Simulation summary

[WC] HfW2SiC4 in P3m1: cell volume per atom = 12.9 Å3/atom
[optB88-vdW] ScNb₂Si₂ in P4/mbm: cell volume per atom = 16.6 Å3/atom
[vdW-DF3-opt1] V8SeS3 in I4mm: cell volume per atom = 14.3 Å3/atom
[MACE-MPA-0 (machine-learned potential)] MgGeZn₂S₄ in Pmm2: cell volume per atom = 25.3 Å3/atom
[PET-OMat-S (machine-learned potential)] In₇Zn₂ in P3̄1m: cell volume per atom = 25.4 Å3/atom
[r²SCAN] SrS in R3m: cell volume per atom = 27.8 Å3/atom; vs experimental value: SrS (Fm-3m): volume = 27.26 Å³/atom (diffraction)
[LDA+SOC] NaLiTa₂S₄ in P3̄m1, -0.5% biaxial strain in the (0001) plane: cell volume per atom = 15.7 Å3/atom
[GGA-PBEsol] Sc₂Si₃ in Imm2: cell volume per atom = 17.5 Å3/atom